Simulation summary

Task: estimate the HSE06 result for orthorhombic ScPdCu (Cmcm, no. 63).
Answer: theoretical band gap 0.00 eV

Task: estimate the r²SCAN result for monoclinic Sn<sub>3</sub>TeSe<sub>3</sub> (P2<sub>1</sub>/m, no. 11).
Answer: minimum atomic pair distance r<sub>min</sub> 2.735 angstrom

Task: estimate the LDA result for a neutral Al-on-Zr antisite defect (Al<sub>Zr</sub>) in rhombohedral Zr<sub>2</sub>VAl<sub>3</sub> (R-3m, no. 166) (24-atom supercell, referenced to the pure elements) (remark: doubtful: it includes the strain energy of another functional's geometry).
Answer: defect formation enthalpy ΔH<sub>f</sub> 0.87 eV

Task: estimate the DD-RSH-CAM result for a Ga atom occupying a Zn lattice site (Ga<sub>Zn</sub>) (site 4 of 4) in rhombohedral Zn<sub>6</sub>SSe<sub>5</sub> (R3, no. 146) (1 in every 24 substituted) (remark: doubtful).
Answer: net spin magnetisation per cell 1 μ_B

Q: What does r²SCAN give for a neutral F vacancy defect (v<sub>F</sub>) (site 1 of 3) in monoclinic Na<sub>3</sub>AlF<sub>6</sub> (P2<sub>1</sub>/c, no. 14) (periodic cell with 40 atoms)?
A: The net spin magnetisation per cell is 1 μ_B and the max. atomic spin moment m<sub>s</sub> is 0.057 μ_B.

Task: estimate the PBEsol result for triclinic RhNi<sub>3</sub>Ag<sub>2</sub> (P1, no. 1) (remark: doubtful: the cells may differ in a second way, such as a distortion that only some of them made, so their differences needn't come from the stated change).
Answer: magnetization M 0.32 Bohr magnetons per atom

Task: estimate the r²SCAN+D3(BJ)-ATM result for a Pt atom occupying a Nb lattice site (Pt<sub>Nb</sub>) in delta′-NbN (1 in every 18 substituted).
Answer: substitution energy E<sub>sub</sub> 5.48 eV

Task: estimate the MACE-MPA-0 (machine-learned potential) result for tetragonal AgIn<sub>2</sub>PSe<sub>2</sub> (I-4m2, no. 119).
Answer: bulk modulus B<sub>0</sub> 46 GPa

Task: estimate the LDA result for a neutral Pt-on-Ca antisite in CaPt2Ga2 (P4/nmm) (30-atom cell).
Answer: average DOS within approximately ±0.4 eV of the Fermi level 0.405 states/eV per atom

Task: estimate the PBEsol result for tetragonal BaNiGe (P4/nmm, no. 129).
Answer: volume per atom 26.7 A^3/atom
Measurements on BaNiGe (Pnma) find a volume of 25.03 Å³/atom (293 K, diffraction).

Task: estimate the PBEsol result for orthorhombic ordered MgHfSb<sub>0.25</sub>As<sub>0.75</sub> (Amm2, no. 38).
Answer: average DOS within approximately ±0.4 eV of the Fermi level 0.410 states/eV per atom, G<sub>H</sub> 42.90 GPa, Young's modulus E in the Hill approximation 109.8 GPa, frequency of the highest optical mode at Γ in the computed cell 304.9 1/cm, ΔE<sub>mix</sub> vs. I4/mmm MgHfSb and I4/mmm MgHfAs 14.13 meV per atom and Poisson's ratio ν<sub>H</sub> in the Hill approximation 0.280

Task: estimate the r²SCAN result for Y2CoZn (P4/mmm) (remark: doubtful: it includes the strain energy of another functional's geometry).
Answer: formation energy -0.27 eV per atom